Simulation summary

formula, symmetry, case, method, remark, result, lab value
MgHfZrAg, P4mm, "(110) surface, 6.7 Å film", HSE06, doubtful: it includes the strain energy of another functional's geometry, specific surface energy 1.65 J/m^2, -
Hf3Si, I4/mmm, "neutral V_Hf defect (site 1 of 2), 36-site supercell", PBEsol, -, N(E) within ~0.4 eV of EF 0.839 states/eV per atom, -
Cu2HfSSe2, P-1, "neutral S_Se defect (6-fold site), 24-site supercell", HSE06, -, mean outward NN displacement Δr around the defect -0.066 Å; largest host-atom relaxation distance 0.263 Å, -
Nb5Ta2, I4/mmm, "neutral V_Nb defect (site 1 of 3), 35-site supercell", GAM, -, N(E) within ~0.4 eV of EF 1.381 states/eV per atom, -
alpha-NaO3V, -, "N_O defect (2-fold site), 1/24 substitution", HSE06, -, theoretical largest spacing between adjacent energy levels near the Fermi level 2.214 eV; theoretical HOMO-LUMO energy gap ΔEHL 2.214 eV; M_tot per cell 1 Bohr magnetons; max. atomic spin moment ms 0.643 Bohr magnetons, "undoped NaO3V (C2/c): band gap = 3.1 eV (powder, 295 K, diffuse reflectance)"
A15 PdV3, Pm-3n, "Si_Pd defect, x_Si = 25%", r2SCAN, -, unit-cell parameter a 4.752 Å; avg. dopant–NN distance (12 neighbors) 2.565 Å; volume change per atom -1.826 %, -
Ag5In4(010) slab, P-1, film thickness 9.1 Å, optPBE-vdW, doubtful: it includes the strain energy of another functional's geometry, specific surface energy 0.63 J/m^2, -
AlAsGa3Sb3, P1, "Ge_Sb defect (site 2 of 3), 1/12 substitution", LDA, doubtful: it includes the strain energy of another functional's geometry, substitutional energy 0.65 eV, -
Mg3Y3CuZnAl, P-6, "neutral Al-on-Mg antisite, 27-atom cell", r2SCAN, -, mean outward NN displacement Δr around the defect -0.045 Å; largest host-atom relaxation distance 0.144 Å, -
Co5Mn3Ni2(110) slab, P4/mmm, film thickness 6.9 Å, BEEF-vdW, not the ground state, electron work function 4.60 eV, -
Li2Cu2In8As3PS8, Pm, -, PET-OMat-S (machine-learned potential), -, polycrystalline transverse sound velocity 2.252 km s⁻¹; Debye temperature from elastic wave velocities 257.9 K, -
Ge5La8Rh, I-4, "neutral N_i defect, 28 atoms per supercell, pure elements as reference", HSE06, doubtful: it includes the strain energy of another functional's geometry, formation energy -1.53 eV, -
La2O6PbSn, R3, -, PBEsol, -, hole conductivity effective mass (directional harmonic mean) 2.122 m₀; isotropic shear modulus μ (Hill approximation) 34.55 GPa; Hill-averaged Young's modulus 92.67 GPa; elastic tensor component C11 198.6 GPa; elastic tensor component C12 121.3 GPa; elastic tensor component C13 76.02 GPa, -
AsFeK(100) slab, P4/nmm, film thickness 3.8 Å, PBEsol, doubtful, degree of spin polarisation around EF -47.66 %, -
Cu2O3, Cmmm, "Cd_Cu defect (site 2 of 3), 1/12 substitution", PBEsol+DMFT, -, largest local d moment surviving at long times in the paramagnet 0.307 Bohr magnetons; maximum short-time (τ = 0) d-shell moment 0.999 Bohr magnetons, -
β-N4Si3, P6_3/m, -, r2SCAN, -, unit-cell parameter a 7.605 Å; unit-cell edge length c 2.906 Å, a = 7.595 Å (β)